[HSE06@PBE] SnSiO4 (space group I41md), -1.2% biaxial strain in the (001) plane: calculated band gap = 4.50 eV
[PBE+D3(BJ)] VPtS₂Se₂ (space group C2/m, monoclinic), uniaxially strained by +3% along [001], zero transverse strain: density of states within about 0.2 eV of the Fermi level = 0.396 states/eV per atom, spin polarisation near the Fermi level = 62.23 %, largest spin moment on one atom = 1.139 μB, energy relative to the unstrained cell = 6.904 meV/atom, uniaxial stress, positive in tension = 3.794 GPa
[PBEsol] Na₄PbO₃ (space group Cc, monoclinic): hole mass (harmonic mean over directions) = 3.199 m_e
[LDA] GaAlP₂ (space group P4̄m2, tetragonal), -0.75% axial strain in the [001] direction: energy relative to the unstrained cell = 0.334 meV/atom, uniaxial stress, positive in tension = -0.672 GPa
[r2SCAN+SOC] In₂Te₃, sheet, fixed Sb₂Te₃ cell (remark: doubtful): density of states within about 0.2 eV of the Fermi level = 0.311 states/eV per atom
[PBEsol] Zn₂SSe (space group R3m, rhombohedral), +0.8% axial strain in the [0001] direction: lattice constant a = 3.880 Å, lattice constant c = 19.22 Å, density = 4.809 g/cm³, mean distance to the nearest neighbour = 2.355 Å, shortest distance from S to its first shell of neighbours = 2.324 Å, longest distance from S to its first shell of neighbours = 2.356 Å
[r²SCAN] YLuP₄C₄ (space group P4/m, tetragonal): formation energy = 0.28 eV per atom
[PBEsol] BaSrCr₂O₆ (space group Fm3̄m, cubic), +3% (001) biaxial strain: density of states within about 0.2 eV of the Fermi level = 0.726 states/eV per atom, largest spin moment on one atom = 1.623 μB, energy relative to the unstrained cell = 17.95 meV/atom, mean in-plane stress, positive in tension = 8.175 GPa
[r²SCAN] TiWCP (space group R3m, rhombohedral): density of states within about 0.2 eV of the Fermi level = 0.505 states/eV per atom, mean Fermi velocity = 4.065 10⁵ m/s
[PW91] Mg₂AlTaO₆ (space group Fm3̄m, cubic): electron effective mass = 0.32 electron masses
[PBEsol] InGaAlP₃ (space group P3m1, trigonal): electron effective mass = 0.13 electron masses
[GLLB-SC] Sn₂S₃Se (space group Imm2, orthorhombic), +2.4% axial strain in the [100] direction: calculated band gap = 1.81 eV
[PBEsol] Ta₄SeTe, sheet: density of states within about 0.2 eV of the Fermi level = 0.729 states/eV per atom
[HSE06@PBE] InGa4AlP6 (space group P3m1): calculated band gap = 1.66 eV
[MACE-MPA-0+D3(BJ) (machine-learned potential)] Mn₅SbO₁₂ (space group C2/m, monoclinic): volume = 12.3 Å³ per atom
[PET-OMat-S+D3(BJ) (machine-learned potential)] BaSrTi2O6 (space group Fm-3m), +1% biaxial strain in the (110) plane: volume = 12.6 Å³ per atom
[PBE] Sc2BiAlO6 (space group R3): hole mass (harmonic mean over directions) = 7.089 m_e
[LDA] Co4HfZrSi4 (space group C2/m), +1.5% uniaxial strain along [001]: density of states within about 0.2 eV of the Fermi level = 0.580 states/eV per atom
[r²SCAN] AlSe, sheet, uniaxially strained by +0.75% along a shortest lattice vector: hole mass (harmonic mean over directions) = 0.734 m_e, energy relative to the unstrained cell = 0.363 meV/atom, uniaxial stress, positive in tension = 0.348 N/m
[r²SCAN] LaNbO₄ (space group Pmc2₁, orthorhombic): calculated smallest direct gap = 3.288 eV; vs experimental value: LaNbO4 (C2/c): optical gap = 4.35 eV (from a fit that allows for excitons, at an unstated temperature, by diffuse reflectance, on a powder)
[WC+SOC] Cd₄S₃Se (space group P3m1, trigonal), 8 GPa: calculated smallest direct gap = 0.697 eV
[GFN1-xTB (tight binding)] SnSi₅C₆ (space group P3m1, trigonal), +1.2% (0001) biaxial strain: volume = 11.8 Å³ per atom
[PET-OMat-S (machine-learned potential)] WP (space group P6̄m2, hexagonal): formation energy = -0.41 eV per atom
[WC] TaW₃Ge₂Si₆ (space group Cm, monoclinic): calculated band gap = 0.00 eV
[PBE+D3(BJ)] BAlN2 (space group P-4m2), -0.5% biaxial strain in the (001) plane: electron effective mass = 0.42 electron masses
[PBEsol] NiCu5Al2 (space group R-3m): lattice constant a = 4.056 Å, lattice constant c = 19.92 Å, density = 7.552 g/cm³, mean distance to the nearest neighbour = 2.468 Å, shortest distance from Ni to its first shell of neighbours = 2.488 Å, longest distance from Ni to its first shell of neighbours = 2.500 Å
[PBEsol] tetragonal SrSnO3 (space group I4/mcm), -3% biaxial strain in the (100) plane: hole mass (harmonic mean over directions) = 1.707 m_e, energy relative to the unstrained cell = 24.24 meV/atom, mean in-plane stress, positive in tension = -10.01 GPa
[PBE] GaSb: lattice constant a = 6.217 Å, density = 5.293 g/cm³, mean distance to the nearest neighbour = 2.692 Å; vs experimental value: a = 6.095 Å (sphalerite, 298 K), density = 5610 kg/m³ (zincblende, 298 K)
[PBEsol] ullmannite NiSbS: volume = 16.8 Å³ per atom; vs experimental value: volume = 16.95 Å³/atom (diffraction)
[r2SCAN+rVV10+SOC] WTe2 (space group Pa-3): volume = 24.5 Å³ per atom
[PBE] ceria (CeO2) (space group Fm-3m), +1% uniaxial strain along [110]: density = 6.963 g/cm³, mean distance to the nearest neighbour = 2.360 Å, shortest distance from O to its first shell of neighbours = 2.360 Å, longest distance from O to its first shell of neighbours = 2.383 Å, mean transverse strain = -0.343 %; vs experimental value: unstrained CeO2 (Fm-3m): density = 7132 kg/m³ (296 K)
[LDA] Hg₂Zn₄Se₃Te₃ (space group P3m1, trigonal) (remark: without LO-TO splitting): highest zone-center phonon = 258 cm⁻¹